DFT results

| Formula | Symmetry | Case | Theory | Remark | Computed bandgap energy [eV] | experimental value |
|---|---|---|---|---|---|---|
| inverse Heusler Fe2CoSi | - | under biaxial strain of +3% in the (001) plane | DFT (LDA) | - | 0.00 | - |
| Pd5Ag | C2/m, #12 | under biaxial strain of -2% in the (001) plane | hybrid DFT (HSE06) | - | 0.00 | - |
| CoIrPt4Al8 | C2/m, #12 | under biaxial strain of -1.6% in the (010) plane | r²SCAN+rVV10 | - | 0.00 | - |
| ScPtCo2 | P4/mmm, #123 | ↑↓↑↓ spin order | DFT (PBEsol) | - | 0.00 | - |
| Zn7S5SeTe | R3m, #160 | +1.5% uniaxial deformation along [0001], cell otherwise fixed | DFT (PBEsol) | doubtful: the gap is so narrow that the bands may be crossed or inverted | 0.05 | - |
| HgZn6Se7 | R3m, #160 | - | hybrid DFT (HSE06) | - | 1.29 | - |
| TaW3SSe7 | P3m1, #156 | - | HSE06+D3(BJ) | - | 0.00 | - |
| Gd2S2Te | P-3m1, #164 | cell parameters taken from Ac2S2Te | CAM-B3LYP | - | 4.79 | - |
| Mg2ZnBN3 | I4/mmm, #139 | - | hybrid DFT (HSE06) | doubtful | 0.83 | - |
| Cd5BeS3Te3 | Cm, #8 | under biaxial strain of -3.6% in the (001) plane | r²SCANh | - | 1.62 | - |
| In2GeO | I-42d, #122 | - | hybrid DFT (HSE06) | - | 0.00 | - |
| NiWO4 | P2/c | - | WC | - | 0.38 | optical gap 3.0 eV (from a Tauc plot that assumes an indirect gap, at room temperature, by optical absorption, on a platelet of compacted powder) |
| Ca2PdCuP2 | P-6m2, #187 | - | M06-SX | - | 0.00 | - |
| CoPd | R-3m, #166 | at 12 gigapascals | PBEsol+SOC | - | 0.00 | Pd0.5Co0.5 (alloy) at ambient pressure: band gap 0 eV (metallic, no gap) |
| C26H16O2 | P21/c, #14 | under biaxial strain of +2% in the (010) plane | rev-vdW-DF2 | - | 1.87 | - |
| Ba3Ga2O6 | I4/mmm, #139 | at 10 gigapascals | hybrid DFT (HSE06) | - | 2.73 | - |
| tantalum diselenide | Fmm2, #42 | - | HSE06+D3(BJ) | - | 0.00 | TaSe2 (2H, P63/mmc): band gap 0 eV (a metal, no gap) |
| Cu5Au5Sn2 | P2, #3 | at 7.5 gigapascals | hybrid DFT (HSE06) | - | 0.00 | - |
| RbAsCl4 | C2, #5 | - | DFT (LDA) | - | 2.91 | - |
| In5GaAlP7 | R3m, #160 | under biaxial strain of -1.2% in the (0001) plane | hybrid DFT (HSE06) | - | 1.55 | - |
| vanadium dioxide | Cmcm, #63 | - | mBEEF | - | 0.00 | VO2 (P21/c): band gap 0.6 eV |
| Fe4NiGa5 | P4/mmm, #123 | - | PBEsol+DMFT | - | 0.00 | - |
| Ga2Al2BAs5 | R3m | -1.2% uniaxial strain along [0001] | mBEEF | - | 0.51 | - |
| BaSrAg2P2 | P-3m1 | - | B3PW91 | - | 1.20 | - |
| TaNbSe | P4mm, #99 | P4mm atomic arrangement with 27% mixed pairs | HSE03 | - | 0.00 | - |
| Ti2SnSi3C6 | P1, #1 | - | DFT (PBEsol) | - | 0.00 | - |
| WCo5 | Cmmm, #65 | - | HISS | doubtful: the cell isn't fully relaxed | 0.00 | - |
| Pt | R-3m | - | HSE12s | - | 0.00 | Pt (phase not stated): band gap 0 eV (a metal, no gap) |
| SnO | Cmce | at 2 GPa | HSE06+D3 | - | 1.83 | SnO (P4/nmm) at ambient pressure: band gap 0.7 eV (indirect, approximate) |
| Mg2HgCdSe4 | P3m1, #156 | - | DD-PBE0 | - | 1.33 | - |
| Cu4P3S4 | P-1 | -2.4% biaxial strain in the (001) plane, other dimensions held | B1WC | - | 2.07 | - |
| SrB2PtO6 | R-3, #148 | under biaxial strain of -2.4% in the (0001) plane | hybrid DFT (HSE06) | - | 4.23 | - |